Formula & Space group & Case & experiment & Functional & Remark & Calculated bandgap energy [eV] \\
\hline
orthorhombic AgInSe2 (silver indium diselenide) & Fdd2, #43 & - & AgInSe2 (chalcopyrite, I-42d): band gap 1.24 eV (direct) & DFT-HSE06 & - & 0.98 \\
triclinic Mg2Ge2PAs3 & P1, #1 & - & - & DFT-HSE06 & - & 1.81 \\
monoclinic Ba5Ga2Bi5 & C2/m, #12 & (110) surface, slab thickness = 9.0 Å & - & DFT-r2SCAN & - & 0.00 \\
Ga6P5Sb & Cm & (010) surface, 5.9 Å film & - & HISS & - & 0.62 \\
1T-PdSe2 & P-3m1 & (11-20) surface, 5.6 Å film & bulk PdSe2 (layered pentagonal, Pbca): band gap 0.49 eV (300 K, photoconductor spectral response) & DFT-PBEsol & - & 0.00 \\
HfZr2Cu & P4/mmm & (110) surface, 11.1 Å film & - & HISS & - & 0.00 \\
trigonal MgCd2ZnSe4 & P3m1, #156 & (11-20) surface, slab thickness = 10.5 Å & - & HISS & - & 3.01 \\
Sn3Sb2Se6 & P-31m & (10-10) surface, 12.1 Å film & - & HSE12s & doubtful: the cell's symmetry or starting geometry may have kept it from a lower structure & 0.00 \\
2H-tungsten disulphide & P6_3/mmc, #194 & 2D form, N = 3 layers & WS2 (single layer 1H, P63/mmc): band gap 2.4 eV (monolayer, film) & r²SCAN+D3(BJ) & - & 1.37 \\
orthorhombic Cd3HgS4 & Pmn2_1, #31 & (110) surface, slab thickness = 10.8 Å & - & DFT-HSE06 & - & 2.34 \\
rhombohedral Te2Se & R3m, #160 & 2D form, N = 4 layers & - & HSE06+D3(BJ) & - & 0.00 \\
rhombohedral BaRhPt2Ga4 & R-3m, #166 & (10-10) surface, slab thickness = 3.7 Å & - & DFT-HSE06 & - & 0.00 \\
trigonal RbCdBiCl6 & P312, #149 & - & - & DFT-HSE06 & - & 5.02 \\
Ca2AlSi & - & (010)-oriented film, approximately 11 Å thick, indexed in the unit cell of the ordered structure & - & DFT-HSE06 & - & 0.00 \\
monoclinic CsI4 & P2_1/c, #14 & - & - & TM & - & 1.89 \\
Pt2CuIn4 & R-3m & - & - & DFT-PBEsol & - & 0.00 \\
tetragonal Ni3Sn & I4/mmm, #139 & - & Ni3Sn (P63/mmc): band gap 0 eV (a metal, no gap) & r²SCAN+rVV10 & - & 0.00 \\
monoclinic Hf3Ti2Se8Te2 & Cm, #8 & 2D form, layer count 1 & - & rev-vdW-DF2 & - & 0.00 \\
trigonal Hf2VN3 & P-3m1, #164 & (10-10) surface, slab thickness = 8.1 Å & - & PBEsol+DMFT & - & 0.00 \\
trigonal ZrSn2S6 & P-31m, #162 & 2D form, N = 2 layers & - & HISS+SOC & - & 2.20 \\
TaPd2Cu & P4/mmm & (110) surface, 6.0 Å film & - & DFT-HSE06 & - & 0.00 \\
WC-type vanadium monocarbide & - & - & VC (NaCl type, Fm-3m): band gap 0 eV (a metal, no gap) & DFT-r2SCAN & - & 0.00 \\
rhombohedral BaAg2Al & R-3m, #166 & (10-10) surface, slab thickness = 7.9 Å & - & HISS+SOC & - & 0.00 \\
monoclinic In4Al2P3As3 & Cm, #8 & - & - & DFT-r2SCAN & - & 1.03 \\